First-principles data

IrNiSn₄ (P4/mmm), lattice parameters set to CoNiSn₄ values | hybrid DFT (HSE06) | density of states within about 0.2 eV of the Fermi level: 0.229 states/eV per atom
alpha-VIr | WC | density of states within about 0.2 eV of the Fermi level: 0.661 states/eV per atom | mean Fermi velocity: 2.741 10⁵ m/s
Ru₂Si (Fm3̄m), at a pressure of 4 GPa | DFT (r2SCAN) | density of states within about 0.2 eV of the Fermi level: 1.015 states/eV per atom | mean Fermi velocity: 5.243 10⁵ m/s
FeRh2In (P4/mmm) | SCAN | density of states within about 0.2 eV of the Fermi level: 0.564 states/eV per atom | mean Fermi velocity: 3.454 10⁵ m/s | spin polarisation near the Fermi level: -41.77 % | largest spin moment on one atom: 3.402 μB
cubic perovskite BaFeO₃ | WC | density of states within about 0.2 eV of the Fermi level: 0.219 states/eV per atom | spin polarisation near the Fermi level: -16.46 % | largest spin moment on one atom: 2.911 μB
YPd₂Al (P6₃/mmc), sheared by +2.25% between the [112̄0] and [11̄00] axes | vdW-DF-cx | density of states within about 0.2 eV of the Fermi level: 0.548 states/eV per atom | energy relative to the unstrained cell: 1.118 meV/atom | shear stress: 0.878 GPa
TiAlO₃ (R3̄), (0001) biaxial strain, ε = +0.5% | GAM | density of states within about 0.2 eV of the Fermi level: 0.435 states/eV per atom | spin polarisation near the Fermi level: 100 % | largest spin moment on one atom: 0.889 μB
GdNiAs (P63/mmc) | DFT-PBEsol | density of states within about 0.2 eV of the Fermi level: 0.369 states/eV per atom | spin polarisation near the Fermi level: 35.14 % | shear modulus (Hill average): 53.89 GPa | Young's modulus (Hill average): 139.9 GPa | elastic constant C11: 218.4 GPa | elastic constant C12: 107.4 GPa
YPdCd4 (F-43m), on the lattice of YPdAu4 | DFT (LDA) | density of states within about 0.2 eV of the Fermi level: 0.662 states/eV per atom
TaNbCu₃Al₃ (P4mm), (001) biaxial strain, ε = -1.5% | rev-vdW-DF2 | density of states within about 0.2 eV of the Fermi level: 0.512 states/eV per atom
ScMnAsO (P4/nmm), (001) biaxial strain, ε = -0.5% | r2SCAN+rVV10 | density of states within about 0.2 eV of the Fermi level: 0.520 states/eV per atom | spin polarisation near the Fermi level: 28.02 % | largest spin moment on one atom: 3.323 μB | energy relative to the unstrained cell: 0.399 meV/atom | mean in-plane stress, positive in tension: -0.794 GPa
Ti₂PdNi₃Al₂ (P4̄m2), sheared by +1.5% between the [001] and [100] axes | HSEsol+SOC | density of states within about 0.2 eV of the Fermi level: 0.507 states/eV per atom | energy relative to the unstrained cell: -0.568 meV/atom | shear stress: 0.649 GPa
PtNi (R-3m), +1% biaxial strain in the (11-20) plane | DFT (r2SCAN) | density of states within about 0.2 eV of the Fermi level: 0.605 states/eV per atom | mean Fermi velocity: 5.526 10⁵ m/s | spin polarisation near the Fermi level: -40.09 % | largest spin moment on one atom: 0.998 μB | energy relative to the unstrained cell: 3.348 meV/atom | mean in-plane stress, positive in tension: 3.932 GPa [lab value: unstrained Ni0.5Pt0.5 (alloy, Fm-3m): ordered moment 0.28 μB (for Ni, magnetic diffuse neutron scattering)]
TaTiW₆ (Cmmm) | r2SCAN-L | density of states within about 0.2 eV of the Fermi level: 0.605 states/eV per atom
SrCu₄P₂ (R3̄m) | hybrid DFT (HSE06) | density of states within about 0.2 eV of the Fermi level: 0.106 states/eV per atom | shear modulus (Hill average): 39.11 GPa | Young's modulus (Hill average): 102.4 GPa | elastic constant C11: 178.2 GPa | elastic constant C12: 67.85 GPa | elastic constant C13: 41.45 GPa
ScZrTi2P2 (I4mm) | DFT-PBEsol | density of states within about 0.2 eV of the Fermi level: 0.715 states/eV per atom | shear modulus (Hill average): 86.58 GPa | Young's modulus (Hill average): 216.1 GPa | elastic constant C11: 216.3 GPa | elastic constant C12: 125.2 GPa | elastic constant C13: 76.23 GPa
γ-CuTi-type TiAg, sheared by +2.4% between the [100] and [001] axes | OFR2 | density of states within about 0.2 eV of the Fermi level: 0.423 states/eV per atom | mean Fermi velocity: 4.200 10⁵ m/s | energy relative to the unstrained cell: 2.065 meV/atom | shear stress: 1.621 GPa
ScZrAl (I4mm) | hybrid DFT (HSE06) | density of states within about 0.2 eV of the Fermi level: 0.517 states/eV per atom | mean Fermi velocity: 4.383 10⁵ m/s | shear modulus (Hill average): 46.96 GPa | Young's modulus (Hill average): 119.6 GPa | elastic constant C11: 154.9 GPa | elastic constant C12: 27.32 GPa
HfTaAg (P4/nmm) | DFT (r2SCAN) | density of states within about 0.2 eV of the Fermi level: 0.785 states/eV per atom
TiNbAl (P6₃/mmc), sheared by +1.2% between the [112̄0] and [11̄00] axes | DFT (LDA) | density of states within about 0.2 eV of the Fermi level: 0.481 states/eV per atom
Ba₂GaAl (R3m) | vdW-DF3-opt2 | density of states within about 0.2 eV of the Fermi level: 0.705 states/eV per atom | mean Fermi velocity: 2.459 10⁵ m/s
Y2GaSi2 (P4/mbm) | HISS (remark: doubtful: the k-mesh, or the interpolation on it, may be too coarse) | density of states within about 0.2 eV of the Fermi level: 0.293 states/eV per atom
dimolybdenum nitride (P6₃/mmc) | hybrid DFT (HSE06) | density of states within about 0.2 eV of the Fermi level: 0.514 states/eV per atom
InSnSb (P6₃mc), +2.4% uniaxial deformation along [0001] | mBEEF | density of states within about 0.2 eV of the Fermi level: 0.431 states/eV per atom
MgYNi₂Ga₂ (P3̄m1) | DFT (r2SCAN) | density of states within about 0.2 eV of the Fermi level: 0.583 states/eV per atom | Drude plasma energy (mean over directions): 5.450 eV | Drude plasma energy (in the basal plane): 6.078 eV | Drude plasma energy (along c): 3.903 eV | resistivity times mean free path, ρλ (mean over directions): 10.10 10⁻¹⁶ Ω m² | resistivity times mean free path, ρλ (in the basal plane): 8.559 10⁻¹⁶ Ω m²
Mg₂ScSn (P4/mmm), at a pressure of 4 GPa | DFT (LDA) | density of states within about 0.2 eV of the Fermi level: 0.354 states/eV per atom | mean Fermi velocity: 6.542 10⁵ m/s
HfZn₃Ga₃ (R3̄m), lattice parameters set to VZn₃Ga₃ values | hybrid DFT (HSE06) | density of states within about 0.2 eV of the Fermi level: 0.200 states/eV per atom
LaPdSi (P-6m2) | r2SCAN-L | density of states within about 0.2 eV of the Fermi level: 0.772 states/eV per atom | mean Fermi velocity: 3.672 10⁵ m/s
vanadium(IV) selenide (P6₃mc), lattice parameters set to VS₂ values | DFT (LDA) | density of states within about 0.2 eV of the Fermi level: 0.777 states/eV per atom
TaNiCu₄ (F4̄3m), lattice parameters set to TaPtCu₄ values | DFT (LDA) | density of states within about 0.2 eV of the Fermi level: 0.642 states/eV per atom
In₂Al₂N₃As (R3m) | DFT (r2SCAN) | density of states within about 0.2 eV of the Fermi level: 0.153 states/eV per atom
Hf₂Co (P3̄m1) | optB88-vdW | density of states within about 0.2 eV of the Fermi level: 1.166 states/eV per atom